First-principles data

| formula | space group | case | theory | remark | result | lab value |
|---|---|---|---|---|---|---|
| ordered Cd$_{0.8}$Mg$_{0.2}$S$_{0.8}$Se$_{0.2}$ | R3m, no. 160 | (11$\bar{2}$0) in-plane biaxial strain of +1.6% | r²SCAN+D3(BJ) | - | computed smallest direct gap 1.229 eV | - |
| ScNbGe | P4/nmm, no. 129 | - | AM05 | - | computed band gap 0.0 eV | - |
| Nb$_{3}$Mo | Immm, no. 71 | - | HSE06 | - | lowest optical phonon at the zone centre (negative if imaginary) 169.5 cm⁻¹ | - |
| AgInC$_{4}$N$_{4}$ | P$\bar{4}$3m, no. 215 | - | PBEsol | without LO-TO splitting | highest zone-center phonon frequency 2227 cm⁻¹ | - |
| CdBe$_{3}$S$_{2}$Te$_{2}$ | Pm, no. 6 | - | PBEsol | without LO-TO splitting | highest zone-center phonon frequency 578 cm⁻¹ | - |
| MnPd$_{2}$Pt | P4/mmm, no. 123 | - | HSE06 | - | bulk modulus 169 GPa | - |
| MgAuGa | F$\bar{4}$3m, no. 216 | - | HSE06 | - | density of states within about 0.2 eV of the Fermi level 0.342 states/eV per atom; mean Fermi velocity 11.82 10⁵ m/s | - |
| VTaCB | P$\bar{6}$m2, no. 187 | - | PBEsol | - | density of states within about 0.2 eV of the Fermi level 0.339 states/eV per atom; mean Fermi velocity 4.352 10⁵ m/s; shear modulus (Hill average) 77.71 GPa; Young's modulus (Hill average) 208.4 GPa; elastic constant C11 274.4 GPa; elastic constant C12 230.5 GPa | - |
| t-selenium | - | (10$\bar{1}$0) in-plane biaxial strain of -2.25% | PET-OMat-S+D3(BJ) (machine-learned potential) | - | volume 25 Å³ per atom | unstrained Se (P3121): volume = 27.26 Å³/atom (diffraction) |
| ordered Hg$_{0.5}$Cd$_{0.5}$Se$_{0.75}$Te$_{0.25}$ | Pm, no. 6 | - | HSE06 | - | computed smallest direct gap 0.323 eV | - |
| orthorhombic zinc germanium nitride | Pna2$_{1}$, no. 33 | ε = +2% along [100], all other strain components zero | r2SCAN | - | mean distance to the nearest neighbour 1.909 Å; shortest distance from Zn to its first shell of neighbours 2.038 Å; longest distance from Zn to its first shell of neighbours 2.064 Å | - |
| Fe$_{2}$CuAl$_{3}$ | P4/mmm, no. 123 | uniaxial strain ε = -0.75% along [110] | PET-OMat-S (machine-learned potential) | without LO-TO splitting | highest zone-center phonon frequency 355 cm⁻¹ | - |
| Pt5AlSn | P4/mmm | - | r²SCAN+SOC | - | density of states within about 0.2 eV of the Fermi level 0.454 states/eV per atom | - |
| HfZrCo$_{2}$Zn | Imm2, no. 44 | uniaxial strain ε = +0.75% along [010] | PBEsol | - | volume 15 Å³ per atom | - |
| ordered In$_{1.5}$Ga$_{0.5}$NAs | Cm, no. 8 | - | PBEsol | - | lowest optical phonon at the zone centre (negative if imaginary) 42.89 cm⁻¹ | - |
| BiGeSbSe4 | R3m | - | r²SCAN+rVV10 | without LO-TO splitting | highest zone-center phonon frequency 210 cm⁻¹ | - |